Computed values

1T-SnSSe, 2D sheet, layer count 1 by LDA => formation enthalpy -0.37 eV/atom
calcium sulfate (CaSO4) (F-43m) by PBEsol+D3(BJ) => atomic volume 25.2 A^3/atom [experiment: CaSO4 (Cmcm): volume 12.76 Å³/atom (diffraction)]
titanium platinum silicide TiPtSi (Pnma) by mBJ => calculated HOMO-LUMO gap 0.000 eV
Ga2AlN3 (Cmc21), neutral N vacancy (site 1 of 3), 24-atom cell, from the pure elements by PBE (remark: doubtful: it includes the strain energy of another functional's geometry) => defect formation energy 4.09 eV
anatase-type zirconia (I41/amd) by SCAN => calculated E_gap 4.42 eV [experiment: ZrO2 (P21/c): band gap 5.5 eV]
CaBe2AsP (C2/m) by r2SCAN (remark: doubtful: it includes the strain energy of another functional's geometry) => formation enthalpy -0.80 eV/atom
TaW2Si6 (C2/m), (100) surface, 4.0 Å film by r2SCAN => E_surf 2.15 J m⁻²
titanium molybdenum nitride TiMoN2 (P-3m1) by PBEsol => unit cell dimension a 2.833 Å, cell parameter along the c axis 5.531 Å, ρ 7.421 g/cm^3, avg. NN distance r_NN 2.128 Å, minimum distance between any two atoms 2.114 Å